* ZrPbPBr [Pmn21, orthorhombic], 2D sheet, 1 layer: optB88-vdW (remark: doubtful: it includes the strain energy of another functional's geometry) enthalpy of formation -0.75 eV/atom
* BiSbTe3 [C2/m, monoclinic]: PET-OMAD-S+D3(BJ) (machine-learned potential) average volume per atom 30.6 Å³ per atom
* antimony tritelluride [R-3m, rhombohedral], 2D sheet, 2 layers: PBEsol+D3 calculated band gap 0.41 eV [lab value: bulk Sb2Te3 (R-3m): band gap = 0.3 eV (300 K)]
* ZrTa2C3 [P-3m1], neutral Ta vacancy, 24-atom cell, from the pure elements: SevenNet-l3i5 (machine-learned potential) ΔEf 5.14 eV
* IrCu intermetallic [P-6m2, hexagonal], neutral Cu monovacancy, 36-atom cell, Cu-rich: PBEsol ΔEf 1.29 eV
* titanium(IV) selenide, 2D sheet: GFN1-xTB (tight binding) density of states N(E) averaged over approximately EF ± 0.4 eV 1.635 states/eV per atom
* GeSiO4 [P21/c], (001) surface, 7.0 Å film: PBEsol+D3(BJ) electron affinity (EA) 4.22 eV
* 1T-SnSSe, 2D sheet, 1 layer: LDA calculated band gap 0.87 eV [lab value: SnSSe (alloy, P-3m1): band gap = 1.59 eV (nanostructure, diffuse reflectance)]